First-principles data

Crystal; Space group; Case; Functional; Remark; Result; lab value
calcium rhodium hydride Ca₂RhH₅; P4/mmm; -; r2SCAN; -; "largest atomic moment 0.05 μB; magnetisation 0.08 T; size of the spin polarisation at Fermi level 23 %"; -
kyawthuite (BiO₄Sb); C2/c; -; r2SCAN+D4; -; "density 8.43 g/cm³; energy above competing phases -78 meV/atom"; -
Bi₂BrIS₂; Pmc2₁; -; HSE06; -; calculated band gap 2.51 eV; -
LaMgAg intermetallic; P6̄2m; -; r2SCAN; -; "density 5.70 g/cm³; energy above competing phases -16 meV/atom; cohesive energy 3.11 eV/atom; states at Fermi level 1.04 per eV per atom"; -
Zr8MoTc; P4/m; -; r2SCAN; -; "density 7.19 g/cm³; energy above competing phases 20 meV/atom; cohesive energy 5.84 eV/atom; states at Fermi level 1.08 per eV per atom"; -
ZnS2O4; C2/c; -; r2SCAN+rVV10; -; magnetic moment 0.00 μB per atom; -
copper zirconium bromide Cu₂ZrBr₆; P3̄; -; r2SCAN+rVV10; -; volume 26.8 Å³ per atom; -
defect chalcopyrite CdIn₂Te₄; -; -; DD-RSH-CAM with spin-orbit coupling; -; calculated band gap 1.61 eV; band gap = 1.27 eV (optical absorption)
sodium barium titanium sulfide Na₂BaTiS₄; I4̄2d; -; PBEsol; -; magnetic moment 0.00 μB per atom; -
YGaO3; P63/mmc; -; r2SCAN; -; volume 12.4 Å³ per atom; -
La₅Mg intermetallic; R32; -; isotropic Eliashberg theory in PBEsol; -; superconducting temperature by isotropic Eliashberg theory 5.5 K; -
Ba₂H₂NNa; P3̄m1; -; r2SCAN+rVV10 with independent particles and r2SCAN+rVV10's gap, where absorption reaches 1 per μm; by direct transitions alone, 0.16 eV above the indirect gap; photon energy at which absorption reaches 1 per μm 1.56 eV; -
Ge₂K₂O₇Si₂; P3̄m1; -; r2SCAN+rVV10; -; magnetic moment 0.00 μB per atom; -
rubidium lithium chloride RbLiCl₂; Cmcm; -; r2SCAN; -; "electronic permittivity 2.38; lowest optical vibration at Γ 26 cm⁻¹; highest vibration at Γ, with the longitudinal shift 412 cm⁻¹; mean frequency of the polar vibrations 32 cm⁻¹"; -
BaCFO₃Rb; Imm2; -; at 0 K, r2SCAN; -; "largest clamped Pockels coefficient r 4.96 pm/V; clamped n³r in the best direction 19.0 pm/V; largest clamped n³r over the permittivity along the field 2.43 pm/V"; -
yttrium bismuth bromide YBiBr₆; P312; temperature: 300, bands: hse06, carriers: holes, doping: 19; perturbation theory (r2SCAN); -; electronic permittivity, as AMSET was given it 3.6; -
yttrium cobalt tin carbide YCo₂SnC; Cmcm; -; r2SCAN; -; "density 7.36 g/cm³; energy above competing phases 91 meV/atom; cohesive energy 5.15 eV/atom; states at Fermi level 0.45 per eV per atom"; -
C₄KN₃; R32; -; HSE06+D3; -; volume 18.6 Å³ per atom; -
barium calcium titanium oxide Ba₂CaTi₃O₉; Pmm2; -; LDA; -; density 5.59 g/cm³; -
potassium barium phosphide KBaP; F4̄3m; -; HSE06; -; calculated least direct gap 2.01 eV; -
LiGa₂ intermetallic; P4/mmm; -; r2SCAN; -; "density 4.93 g/cm³; cohesive energy 2.58 eV/atom; states at Fermi level 0.276 per eV per atom"; -
F₆IK; R3̄; -; r2SCAN with spin-orbit coupling; -; "spin splitting at the valence edge in r2SCAN 0.000 meV; Rashba coefficient of the valence edge in r2SCAN 0.00 eV Å; spin splitting at the conduction edge in r2SCAN 0.000 meV; Rashba coefficient of the conduction edge in r2SCAN 0.00 eV Å; valley splitting of the valence edge in r2SCAN 0.000 meV"; -
HLiS; Cc; -; r2SCAN; -; static dielectric constant 4.9; -
beta-Ag₂HgI₄; -; -; HSE06; -; calculated least direct gap 2.23 eV; Ag2HgI4 (I-4): band gap = 2.45 eV (nanostructure, diffuse reflectance)
KCaPd2H4; P4/mmm; -; phonons alone in r2SCAN, at 300 K; -; mean free path of electrons at 300 K in r2SCAN 30.0 nm; -
rubidium sodium selenide RbNaSe; P4/nmm; start: r²SCAN; GW (G0W0@r2SCAN); -; calculated band gap 4.03 eV; -
RbTlCl2; P4/mmm; -; HSE06; -; calculated least direct gap 3.59 eV; -
GeI₄Sn; P2/c; -; a calculation of effective masses (r2SCAN on HSE06+D3's structure, without spin-orbit coupling); -; distance from the holes' edge to the other spin's 0.00 eV; -
calcium yttrium nickel hydride CaYNiH₅; I4mm; -; PBEsol; -; resistivity at 300 K of a square wire 8 nm wide 14.1 μΩ cm; -
lithium nickel hydride LiNiH; P4/mmm; -; r2SCAN; -; "density 4.56 g/cm³; cohesive energy 2.94 eV/atom; states at Fermi level 0.333 per eV per atom"; -
scandium sulfide Sc₂S₃; C2/m; -; HSE06; -; static dielectric constant 18.6; -
CuHHoP; P4/nmm; -; a constant relaxation time in r2SCAN with spin-orbit coupling; -; "Seebeck coefficient without doping at 300 K -24 μV/K; Seebeck coefficient with 10²⁰ electrons per cm³ at 300 K from the bands alone -73 μV/K; Seebeck coefficient with 10²⁰ holes per cm³ at 300 K from the bands alone 71 μV/K"; -